Calculated properties

NiRu4Ir5 [#123] / r²SCAN / spontaneous magnetization 0.045 T / Fermi-level spin polarization -11 %
SrYMnS4 [#2] / r²SCAN / C11 78.4 GPa / C12 19.2 GPa / C13 26.9 GPa / C22 84.2 GPa / C23 24.6 GPa / C33 96.1 GPa
rhombohedral EuMo6S8 / r²SCAN / spontaneous magnetization 0.25 T / Fermi-level spin polarization 32 %
ZrSe2 [P-6m2] / HSE06 / theoretical E_g (direct) 1.69 eV / theoretical SOC-corrected band gap 0.42 eV / theoretical minimum direct band gap with spin-orbit coupling 1.65 eV [lab value: ZrSe2 (P-3m1): smallest direct gap 1.61 eV, band gap 1.18 eV]
V2Co3Zn2 [R-3m] / r²SCAN / magnetization M 0.0 μ_B/atom
LiVP2Se6 [C2] / r2SCAN+rVV10 / spontaneous magnetization 0.10 T
MoNi2Rh [Pnma] / r²SCAN / small-sphere absorption in water over the 400–700 nm range 6.3 μm²/μm³ / small-sphere absorption in water over the 700–1350 nm range 2.6 μm²/μm³
Ba4Y2Cu7O15 [Cmmm] / r²SCAN / minimum copper–oxygen bond distance d_min 1.82 Å / minimum yttrium–oxygen bond distance d_min 2.38 Å / minimum barium–oxygen bond distance d_min 2.73 Å
Tl2PtBr2Cl4 [I4/mmm] / r2SCAN+rVV10 / energy separation between the two highest valence bands 0.00 eV
Tl2PbSnF6 [#1] / r²SCAN / number of 6s electrons per thallium atom in filled states 1.8 / mean energy of the filled thallium 6s states measured from the valence band edge -3.20 eV / number of 6p electrons per thallium atom in filled states 0.5 / mean energy of the filled thallium 6p states measured from the valence band edge -3.44 eV / number of 6s electrons per lead atom in filled states 1.8 / mean energy of the filled lead 6s states measured from the valence band edge -5.78 eV
ErAuO3 [P21/m] / r²SCAN / m_e* (DOS) 1.8 mₑ / effective density of states in the conduction band at room temperature 6.2e+19 cm⁻³ / ΔE to next CB 1.36 eV / effective mass (holes) 1.6 mₑ / hole DOS mass m_dh 2.1 mₑ / N_V (300 K) 7.4e+19 cm⁻³
Rb2K3NpS6 [C2/m] / r2SCAN+rVV10 / principal EFG component V_zz at the Rb site 4.51 ×10²¹ V/m² / rubidium electric field gradient (EFG) asymmetry parameter 0.07 / Rb quadrupolar coupling constant C_Q (absolute value) 14.5 MHz / maximum rubidium nuclear quadrupole resonance (NQR) frequency 7.28 MHz
Fr2PbF6 [#164] / r²SCAN / atomic volume 21 Å³ per atom
Sr2BiScO6 [R-3] / HSE06 / theoretical E_g 3.8 eV
Ti2FeRh9 [#123] / r²SCAN / log-log slope of magnetic moment versus volume 0.73 / bulk modulus B 249 GPa
La2IrZn [#11] / r²SCAN (remark: elastically unstable) / mass density 8.69 g cm⁻³